Calculated properties

We ran rSCAN on hexagonal MnSe (P6_3/mmc) and found that its magnetic moment per atom is 0.00 μB per atom.
When WSiO4 (F-43m) (at 1.5 GPa) is calculated with hybrid DFT (HSE06), the calculated band gap is 0.00 eV.
When orthorhombic InAl3P2As2 (Pmm2) (uniaxially strained by +0.8% along [100]) is calculated with PBEsol+D3, the hole effective mass (harmonic mean over directions) is 0.250 m0.
We ran DFT (LDA) on TlNaI2 (P4/mmm) (remark: without LO-TO splitting) and found that its highest phonon wavenumber at q = 0 (without LO–TO splitting) is 118 cm⁻¹.
We ran PBE+D3(BJ) on hexagonal TaAsI (P-6m2) and found that its electronic DOS in a window of about ±0.4 eV centered on the Fermi energy is 0.634 states/eV per atom.
We ran PBE0@PBE on trigonal Al2InGaO6 (P-3m1) and found that its calculated Eg (direct) is 5.427 eV.
We ran WC on cubic AsTe (Fm-3m) (uniaxial [111] strain of +2.4%, laterally clamped) and found that its calculated band gap is 0.00 eV.
When MnZnPBr (R3m) is calculated with DFT (LDA), the magnetic moment per atom is 1.21 μB per atom.
When monoclinic NiNbO4 (P2/c) is calculated with DFT (PBEsol), the electronic DOS in a window of about ±0.4 eV centered on the Fermi energy is 0.339 states/eV per atom, the spin polarization near the Fermi level is 67.20 % and the maximum site-projected spin moment is 0.728 μB.
When monoclinic RuIr3Si8 (C2/m) is calculated with PET-OMat-S (machine-learned potential), the bulk modulus B is 182 GPa.
When Ge5Si3 (Cm) (+3% uniaxial strain along [100]) is calculated with GFN1-xTB (tight binding), the E(ε) − E(0) is 7.101 meV/atom and the uniaxial stress (+ tensile, − compressive) is 3.195 GPa.
We ran DFT (PBE) on tetragonal HfWTi2O8 (P-4m2) ((110) in-plane biaxial strain of +1%) and found that its lattice strain perpendicular to the (110) planes is -0.950 %.
We ran DFT (PBE) on orthorhombic W3GeSi5 (Imm2) ((001) in-plane biaxial strain of +1.6%) and found that its E(ε) − E(0) is 10.22 meV/atom and its half-trace of the in-plane stress tensor (compression negative) is 7.256 GPa.
When anatase-type ZrO2 ((001) in-plane biaxial strain of +1.5%) is calculated with GW (G₀W₀@PBE), the calculated Eg (direct) is 5.712 eV. In experiments on unstrained ZrO2 (monoclinic, P21/c), the smallest direct gap is 5.3 eV (electron energy loss spectroscopy).
When orthorhombic RbYOSe (Pmm2) is calculated with DFT (PBEsol) (remark: doubtful), the hole effective mass (harmonic mean over directions) is 0.558 m0.
When trigonal InGa3Al2P6 (P3m1) is calculated with PBE+D3, the hole effective mass (harmonic mean over directions) is 0.324 m0.
When hexagonal NbSiC2 (P6_3mc) is calculated with DFT (LDA), the electronic DOS in a window of about ±0.2 eV centered on the Fermi energy is 0.407 states/eV per atom.
When NbPtSe2Te2 (Pm) is calculated with DFT (LDA), the electronic DOS in a window of about ±0.2 eV centered on the Fermi energy is 0.617 states/eV per atom.
We ran optB88-vdW on monoclinic Ge9SnSi2 (Cm) (uniaxially strained by +3% along [010]) and found that its volume is 25.0 Å³/atom.
We ran DFT (PBEsol) on Mn3Fe3Ni2 (P4mm) (remark: doubtful) and found that its magnetic moment per atom is 0.66 μB per atom.
We ran PET-OMAD-S (machine-learned potential) on orthorhombic VPt2Si3 (Pmc2_1) and found that its volume is 14.1 Å³/atom.
When tetragonal Pb2ZrSnO6 (P4/mmm) is calculated with MACE-MPA-0 (machine-learned potential), the wavenumber of the lowest-lying optical phonon at the Brillouin zone centre (negative if imaginary) is -124.2 cm⁻¹.
We ran DFT (r2SCAN) on tetragonal TaVRu2 (P4/mmm) ((001) in-plane biaxial strain of -2.25%) (remark: doubtful) and found that its longest Ru bond length in the first coordination shell is 2.993 Å.
We ran DFT (PBE) on Pb6SeTe5 (C2/m) (remark: doubtful) and found that its hole effective mass (harmonic mean over directions) is 0.127 m0.
We ran DFT (PBEsol) on cubic ReO3 (Pm-3m) (at 10 GPa) and found that its a-axis lattice constant is 3.723 Å, its calculated density is 7.535 g/cc, its mean NN distance is 1.862 Å, its distance from oxygen to the closest atom in its first coordination shell is 1.862 Å, its longest O bond length in the first coordination shell is 1.862 Å and its volumetric change is -3.514 %. When ReO3 (Pm-3m) at ambient pressure is measured, the density is 7.4 g/cm³. When ReO3 (simple cubic, Pm-3m) at ambient pressure is measured, a = 3.734 Å.
When cubic Ir3MnN (Pm-3m) is calculated with PET-OMat-S (machine-learned potential) (remark: not the ground state), the bulk modulus B is 224 GPa.
When AuGaH4 (Cmmm) is calculated with DFT (PBE), the electronic DOS in a window of about ±0.2 eV centered on the Fermi energy is 0.009 states/eV per atom.
We ran DFT (PBE) on tetragonal RuIrSi4 (P4/mmm) and found that its electronic DOS in a window of about ±0.2 eV centered on the Fermi energy is 0.564 states/eV per atom.
We ran DFT (PBE) on hexagonal Zr2MnAs2 (P6_3/mmc) and found that its maximum site-projected spin moment is 1.000 μB.
When cubic SrHfO3 (Pm-3m) is calculated with LAK, the calculated Eg (direct) is 4.902 eV. As measured, SrHfO3 (Pnma) has a band gap of 6.1 eV (film, spectroscopic ellipsometry).
We ran PET-OMat-S (machine-learned potential) on hexagonal Al3InN4 (P6_3mc) and found that its volume is 11.8 Å³/atom.
We ran PET-OMat-S (machine-learned potential) on orthorhombic CsCu2Br3 (Cmcm) (lattice fixed to that of CsCu2I3) and found that its wavenumber of the lowest-lying optical phonon at the Brillouin zone centre (negative if imaginary) is -45.52 cm⁻¹.